Computed values

According to PBEsol, NiB in Cmcm (at p = 3 GPa) has a D(E) averaged from about 0.2 eV below to about 0.2 eV above EF of 0.279 states/eV per atom, a mean Fermi speed of 4.835 10⁵ m/s, a direction-averaged ωp of 4.943 eV and a ρ0λ averaged over transport directions of 11.02 10⁻¹⁶ Ω m².
At the TPSS level, VSe in P6_3/mmc (remark: not the ground state) shows a D(E) averaged from about 0.2 eV below to about 0.2 eV above EF of 0.591 states/eV per atom, a mean Fermi speed of 3.256 10⁵ m/s, a spin polarization around the Fermi energy of 31.01 % and a maximum atom-resolved spin moment of 1.900 μ_B.
According to revPBE, Al in Fm-3m (uniaxially strained by -0.5% along [110]) has a D(E) averaged from about 0.2 eV below to about 0.2 eV above EF of 0.382 states/eV per atom, a mean Fermi speed of 14.93 10⁵ m/s, a direction-averaged ωp of 12.42 eV, a ρ0λ averaged over transport directions of 5.051 10⁻¹⁶ Ω m², a ΔE vs. the undeformed cell of 0.251 meV atom⁻¹ and a uniaxial stress σ (positive in tension) of -0.773 GPa. As measured, unstrained Al (Fm-3m) has a plasma energy of 14.8 eV and a product of resistivity and mean free path of 7.6 10⁻¹⁶ Ω m² (single crystal, by Fuchs' model, residual resistivity against thickness).
At the PBEsol level, CaZn5 in P6/mmm shows a D(E) averaged from about 0.2 eV below to about 0.2 eV above EF of 0.347 states/eV per atom, an arithmetic mean of the Voigt and Reuss shear moduli of 46.85 GPa, a VRH Young's modulus of 115.8 GPa, a stiffness matrix element C11 of 120.5 GPa, a stiffness matrix element C12 of 42.49 GPa and a stiffness matrix element C13 of 40.67 GPa.